| formula | symmetry | system | experiment | functional | volume [Å³ per atom] |
|---|---|---|---|---|---|
| Y2Bi2AsCl | P3m1 | - | - | PBE+D3(BJ) | 28.9 |
| rhombohedral CdPbSeTe | R3m | biaxially strained by -1.2% in the (101̄0) plane | - | PET-OMat-S (machine-learned potential) | 29.0 |
| FeSbO4 | Cmmm | - | - | DFT (r2SCAN) | 11.1 |
| Ti2SiGe | P2/m | -3.6% uniaxial strain along [100] | - | PET-OMat-S (machine-learned potential) | 15.1 |
| CsCl-type AlIr | - | - | - | DFT-PBEsol | 13.4 |
| hexagonal MoTiN₂ | P6̄ | - | - | PW91 | 10.7 |
| monoclinic ordered Ge₀.₇₅Si₀.₂₅O₂ | P2 | biaxially strained by -1% in the (001) plane | - | PET-OMat-S (machine-learned potential) | 9.0 |
| Hf2CS2 | I4/mmm | - | - | r2SCAN+rVV10 | 20.4 |
| cubic TiBaO₃ | Pm3̄m | - | volume = 12.86 Å³/atom (diffraction) | DFT-PBEsol | 12.6 |
| orthorhombic In₇Au₄Sb | Amm2 | pressure: 1 GPa | - | LAK | 25.5 |
| monoclinic ordered GaP₀.₅As₀.₅ | Cm | - | - | GFN1-xTB (tight binding) | 23.2 |
| trigonal CuLiHBr | P3m1 | - | - | optB88-vdW | 15.6 |